{"compound": "LaCrGe3", "space_group": "No. 194", "system": "-3% biaxial strain parallel to (10-10)", "observed": "unstrained LaCrGe3 (hexagonal, P63/mmc): saturation moment per atom 0.25 μB", "method": "DFT (LDA)", "magnetic moment per atom [μB/atom]": 0.18}
{"compound": "PbFe2SnO6", "space_group": "No. 123", "system": "at 6 gigapascals", "method": "DFT-PBEsol", "magnetic moment per atom [μB/atom]": 0.63}
{"compound": "Fe5Pt2Ni3", "space_group": "No. 123", "system": "-1% biaxial strain parallel to (001)", "method": "DFT-PBEsol", "magnetic moment per atom [μB/atom]": 1.58}
{"compound": "PtFeNi6", "space_group": "No. 225", "system": "+1.5% biaxial strain parallel to (001)", "method": "LDA (VWN)", "magnetic moment per atom [μB/atom]": 0.86}
{"compound": "TiTaO4", "space_group": "No. 113", "system": "under biaxial strain of -2.25% in the (001) plane, other dimensions fixed", "method": "AM05", "magnetic moment per atom [μB/atom]": 0.13}
{"compound": "Na2Ti7Cr2O19", "space_group": "No. 12", "method": "DFT (r2SCAN)", "magnetic moment per atom [μB/atom]": 0.13}
{"compound": "CoPd", "space_group": "No. 166", "system": "uniaxial strain ∥ [0001]: -1%", "observed": "unstrained CoPd (alloy, Fm-3m): saturation moment per atom 1.165 μB (magnetic induction)", "method": "DFT-PBEsol", "magnetic moment per atom [μB/atom]": 1.08}
{"compound": "L21 Cu2CoSn", "system": "at 4 gigapascals", "method": "DFT (r2SCAN)", "remark": "doubtful: the cells may be in different spin or electronic states, so their differences needn't come from the stated change", "magnetic moment per atom [μB/atom]": 0.42}
{"compound": "Hf2Ni2Sn", "space_group": "No. 136", "method": "DFT-PBE", "magnetic moment per atom [μB/atom]": 0.00}
{"compound": "KCrH3", "space_group": "Pm-3m", "method": "DFT (r2SCAN)", "magnetic moment per atom [μB/atom]": 0.80}
{"compound": "Nb2MnFe", "space_group": "No. 123", "method": "WC", "magnetic moment per atom [μB/atom]": 0.21}
{"compound": "MnAg2Sn", "space_group": "No. 225", "system": "in the MnRh2Sn lattice", "method": "r2SCAN+rVV10", "magnetic moment per atom [μB/atom]": 1.03}